Formula	Space group	Case	Method	Remark	Result	observed
LaScAl2	Fm-3m	-	DFT-PBEsol	-	volume 22.5 Å³ per atom	-
AgAl3Ba2	R-3m	-	DFT (r2SCAN)	-	density of states within about 0.2 eV of the Fermi level 0.524 states/eV per atom; Drude plasma energy (mean over directions) 4.148 eV; Drude plasma energy (in the basal plane) 4.025 eV; Drude plasma energy (along c) 4.383 eV; resistivity times mean free path, ρλ (mean over directions) 18.16 10⁻¹⁶ Ω m²; resistivity times mean free path, ρλ (in the basal plane) 20.03 10⁻¹⁶ Ω m²	-
AlTl2KF6	Fm-3m	-	hybrid DFT (HSE06)	-	volume 16.8 Å³ per atom	-
PtSn2Se6	P-31m	under biaxial strain of -0.75% in the (0001) plane	r2SCAN+rVV10	-	volume 25.0 Å³ per atom	-
hexagonal Mg3BN3	-	under biaxial strain of -1.5% in the (0001) plane	rev-vdW-DF2	-	energy relative to the unstrained cell 3.944 meV/atom; mean in-plane stress, positive in tension -3.425 GPa	-
Mg2PbSrO2S2	P3m1	-	rVV10	-	volume 20.6 Å³ per atom	-
Cu2LaMgGe2	P-3m1	-	hybrid DFT (HSE06)	-	density of states within about 0.2 eV of the Fermi level 0.335 states/eV per atom	-
Ga4PBi3	R3m	-	PET-MAD-S 1.6 (machine-learned potential)	-	shear modulus (Hill average) 27.86 GPa; Young's modulus (Hill average) 69.89 GPa; elastic constant C11 86.05 GPa; elastic constant C12 29.57 GPa; elastic constant C13 24.05 GPa; elastic constant C33 99.19 GPa	-
Ca3Mg2Cu2As4	P-3m1	on the lattice of Sr3Mg2Cu2As4	DFT-PBEsol	without LO-TO splitting	highest zone-center phonon frequency 277 cm⁻¹	-
W3Hf2Ta	P4/mmm	-	OFR2	-	density of states within about 0.2 eV of the Fermi level 1.288 states/eV per atom	-
YMg2Si2	P4/mmm	under biaxial strain of -1.6% in the (001) plane	PET-OMAD-S (machine-learned potential)	without LO-TO splitting	highest zone-center phonon frequency 485 cm⁻¹	-
NaRbPH	P3m1	-	MACE-MPA-0 (machine-learned potential)	-	shear modulus (Hill average) 10.40 GPa; Young's modulus (Hill average) 26.20 GPa; elastic constant C11 47.00 GPa; elastic constant C12 17.27 GPa; elastic constant C13 8.32 GPa; elastic constant C33 19.78 GPa	-
SrGe5Te6	C2/m	-	r2SCAN+rVV10+SOC	-	formation energy -0.29 eV per atom	-
HgCd5S6	P3m1	-	hybrid DFT (HSE06)	-	calculated band gap 1.64 eV	-
Al2Ti6O	Fm-3m	-	hybrid DFT (HSE06)	-	volume 14.9 Å³ per atom	-
NiPt2Mg	C2/m	-	hybrid DFT (HSE06)	-	net magnetic moment 0.38 μB per atom	-
V4AuCuC2	P-6m2	-	hybrid DFT (HSE06)	-	calculated band gap 0.00 eV	-
AlIn5Ag2	I4/mmm	-	hybrid DFT (HSE06)	doubtful: it includes the strain energy of another functional's geometry	formation energy 0.08 eV per atom	-
PtRu5	P-6m2	-	DFT (r2SCAN)	-	resistivity times mean free path, ρλ (along c) 8.088 10⁻¹⁶ Ω m²	-
BiMgBaF	P4/nmm	under biaxial strain of -1% in the (001) plane	DFT-PBEsol	-	volume 25.9 Å³ per atom	-
Cu2NiSiSe4	Fmm2	-	SevenNet-0 (machine-learned potential)	-	bulk modulus 60 GPa	-
Hf3N4	C2/m	-0.75% biaxial strain in the (001) plane	DFT (r2SCAN)	-	longest distance from N to its first shell of neighbours 2.334 Å; strain normal to the (001) plane 0.442 %	-
HgIn4P4S	R3m	-	DFT (r2SCAN)	-	calculated band gap 0.76 eV	-
ZnTe	I4/m	-	DFT-PBEsol	-	volume 33.3 Å³ per atom	ZnTe (F-43m): volume = 28.22 Å³/atom (diffraction)